Computed values

1. MoHfSnS6 in P3m1, at p = 4 GPa: OFR2 average DOS within approximately ±0.2 eV of the Fermi level 0.199 states/eV per atom
2. L10 CoPt in P4/mmm, +4.5% biaxial strain in the (001) plane, other dimensions held: GGA-PBEsol average DOS within approximately ±0.2 eV of the Fermi level 1.349 states/eV per atom, mean Fermi velocity ⟨v_F⟩ 3.256 10⁵ m/s, spin polarisation of the electronic states near the Fermi level -71.70 %, maximum site-projected spin moment 1.975 Bohr magnetons, m_L (most magnetic element) 0.107 Bohr magnetons, strain energy 82.34 meV atom⁻¹ [experimental value: CoPt (P4/mmm): ordered moment = 1.7 μB (for Co, on a powder)]
3. GaRu3 in Fm-3m: LDA average DOS within approximately ±0.2 eV of the Fermi level 1.073 states/eV per atom, mean Fermi velocity ⟨v_F⟩ 2.065 10⁵ m/s, spin polarisation of the electronic states near the Fermi level -4.14 %, maximum site-projected spin moment 0.822 Bohr magnetons
4. Ni3Co in P63/mmc, -1.2% biaxial strain in the (0001) plane: MS-B86bl (remark: doubtful: the cells may be in different spin or electronic states, so their differences needn't come from the stated change) average DOS within approximately ±0.2 eV of the Fermi level 1.194 states/eV per atom, spin polarisation of the electronic states near the Fermi level -75.31 %, maximum site-projected spin moment 1.933 Bohr magnetons [experimental value: unstrained Ni3Co (alloy, Fm-3m): ordered moment = 1.9 μB (for Co, neutron diffuse scattering)]
5. W3VN5 in Cm, with the lattice vectors of Nb3VN5: LDA average DOS within approximately ±0.2 eV of the Fermi level 0.604 states/eV per atom, spin polarisation of the electronic states near the Fermi level 17.61 %, maximum site-projected spin moment 0.983 Bohr magnetons
6. Ta2CrFeRu2 in C2/m, +4.5% uniaxial strain along [100]: r2SCAN+rVV10 (remark: doubtful) average DOS within approximately ±0.2 eV of the Fermi level 1.098 states/eV per atom, spin polarisation of the electronic states near the Fermi level -14.89 %, maximum site-projected spin moment 2.580 Bohr magnetons
7. Al3NiPd2Zr3 in P-62m, uniaxial strain ∥ [11-20]: +1%, transverse dimensions constant: TASK average DOS within approximately ±0.2 eV of the Fermi level 0.319 states/eV per atom
8. ZrPd5Ga in P4/mmm, +2% uniaxial strain along [001]: r²SCAN average DOS within approximately ±0.2 eV of the Fermi level 0.163 states/eV per atom, strain energy 2.150 meV atom⁻¹, σ_uniaxial (tensile > 0) 2.207 GPa
9. Bi3Hg4K in P4/mmm, under biaxial strain of -3% in the (001) plane: HSE (remark: doubtful) average DOS within approximately ±0.2 eV of the Fermi level 0.325 states/eV per atom
10. TaW2Al6 in C222: LDA average DOS within approximately ±0.2 eV of the Fermi level 0.723 states/eV per atom
11. Pb3Ga3Au4 in P3m1: WC average DOS within approximately ±0.2 eV of the Fermi level 0.347 states/eV per atom
12. TaV3Pt4 in Pmm2: GGA-PBEsol average DOS within approximately ±0.2 eV of the Fermi level 0.754 states/eV per atom
13. CoRu5W2 in Amm2: HSE average DOS within approximately ±0.2 eV of the Fermi level 0.541 states/eV per atom
14. Cu2NbTi3 in P4/mmm, under biaxial strain of +2.4% in the (100) plane: r²SCAN average DOS within approximately ±0.2 eV of the Fermi level 1.337 states/eV per atom
15. CoVO4 in Cmmm, -2% biaxial strain in the (100) plane: GGA-PBEsol average DOS within approximately ±0.2 eV of the Fermi level 0.475 states/eV per atom, strain energy 15.68 meV atom⁻¹, direction-averaged in-plane stress σ_ip (positive for tension) -14.19 GPa
16. Co3MoSi4 in R3: r²SCAN average DOS within approximately ±0.2 eV of the Fermi level 0.698 states/eV per atom